First-principles data

- SrMgH4 (Cmc21), at 300 K: r²SCAN phononic part of the thermal conductivity 3.5 W m-1 K-1, lattice thermal conductivity κ_l in the absence of isotopic disorder 3.5 W m-1 K-1, lattice thermal conductivity including grain-boundary scattering (100 nm grains) 2.4 W m-1 K-1, lattice contribution to the thermal diffusivity 2.0 mm²/s, constant-volume heat capacity 1.70 MJ/(m³ K), heat-capacity-weighted anharmonic phonon linewidth as a percentage of frequency 6.2
- CdIn2Se4 (I-42m): r2SCAN+rVV10 and r2SCAN strongest IR peak position 195 cm⁻¹, IR intensity of the most intense mode 421 km/mol, total infrared intensity 1168 km/mol, frequency of the highest polar LO mode 237 cm⁻¹
- monoclinic Li₂SeO₄·H₂O (P2₁, no. 4): r²SCAN enthalpy of formation -1.41 eV/atom [measured: formation enthalpy = -1419 kJ/mol for Li2H2SeO5 (298.15 K, National Bureau of Standards evaluation of thermochemical measurements)]
- In5As3Se3 (Pmm2): r2SCAN+rVV10 and r2SCAN (remark: signs depend on the cell's orientation) piezoelectric polarisation per unit strain, e15 -0.14 C m⁻², piezoelectric polarisation per unit strain, e24 -0.23 C m⁻², piezoelectric polarisation per unit strain, e31 0.01 C m⁻², piezoelectric polarisation per unit strain, e32 -0.09 C m⁻², piezoelectric polarisation per unit strain, e33 -0.03 C m⁻²
- orthorhombic Ag₂S₃ (Fdd2, no. 43): HSE06 + SOC intrinsic thermopower at 900 K with a scattering rate proportional to the density of states 766 μV/K
- tetragonal MgAg₂GeTe₄ (I4̄2m, no. 121): r2SCAN+rVV10 isochoric specific heat capacity (298 K) 0.233 J/g·K
- Y2Zr2N3 (C2/m): r²SCAN dω/dP of the highest-frequency phonon 4.5 cm-1/GPa, Grüneisen constant of the highest-frequency vibration 1.33, lowest Grüneisen parameter among modes from 50 cm-1 upward 0.66, bulk modulus 156 GPa
- tetragonal Nb₄SrO₆ (P4/mmm, no. 123), at 600 K: r²SCAN upper cut-off frequency enclosing 50% of the integrated spectral thermal conductivity κ(ω) 225 cm⁻¹, upper cut-off frequency enclosing 90% of the integrated spectral thermal conductivity κ(ω) 582 cm⁻¹